DFT results

compound & space group & case & functional & remark & volume [A^3/atom] & expt. \\
\hline
KYSiSe2S2 & P21 & - & MACE-MPA-0 (machine-learned potential) & - & 27.4 & - \\
OF2 & Pnma & at 2 GPa & SevenNet-0+D3(BJ) (machine-learned potential) & doubtful: it relaxed to a cell whose proportions differ from the given one's by over 8% & 12.5 & - \\
Al$_{2}$GaP$_{3}$ & Cc, monoclinic & uniaxial strain ∥ [100]: +2% & HSE06 hybrid DFT & - & 20.6 & - \\
BiLi$_{2}$TlCl$_{6}$ & R$\bar{3}$, rhombohedral & under 1 GPa & r2SCAN meta-GGA & - & 27.6 & - \\
dimanganese boride & I4/mcm, tetragonal & uniaxial strain ∥ [100]: +3% & GGA-PBEsol & - & 8.7 & unstrained Mn2B (I4/mcm): volume = 9.29 Å³/atom (diffraction) \\
Al$_{4}$MoNb$_{3}$ & Amm2, orthorhombic & - & SevenNet-0 (machine-learned potential) & - & 16.7 & - \\
Sm$_{3}$LaN$_{4}$ & Pm$\bar{3}$m, cubic & uniaxial strain ∥ [110]: -3.6% & PET-OMat-S (machine-learned potential) & - & 16.6 & - \\
NiAs-type beryllium telluride & P6$_{3}$/mmc, hexagonal & - & SCAN & - & 19.1 & - \\
Mg2GdNi9 & R-3m & - & MACE-MPA-0 (machine-learned potential) & - & 13.4 & - \\
Al$_{4}$Cu$_{2}$TaNb & C2, monoclinic & - & r2SCAN meta-GGA & - & 15.0 & - \\
MnSr$_{3}$N$_{3}$ & P6$_{3}$/m, hexagonal & (0001) in-plane biaxial strain of -1% & PET-OMat-S (machine-learned potential) & - & 19.3 & - \\
anti-K2NiF4-type Bi$_{2}$Ca$_{4}$O & - & uniaxial strain ∥ [100]: +0.5% & GGA-PBEsol & - & 25.9 & - \\
ZnAuY$_{4}$ & P4/mmm, tetragonal & (001) in-plane biaxial strain of +2.4% & MACE-MPA-0 (machine-learned potential) & - & 27.5 & - \\
HgN$_{6}$ & P2$_{1}$/c, monoclinic & - & rev-vdW-DF2 & - & 16.5 & - \\
Al$_{4}$Fe$_{2}$Mn & R$\bar{3}$m, rhombohedral & - & GGA-PBEsol & doubtful & 13.2 & - \\
Au$_{8}$Rh & I4/mmm, tetragonal & uniaxial strain ∥ [001]: +3% & GGA-PBEsol & - & 16.6 & - \\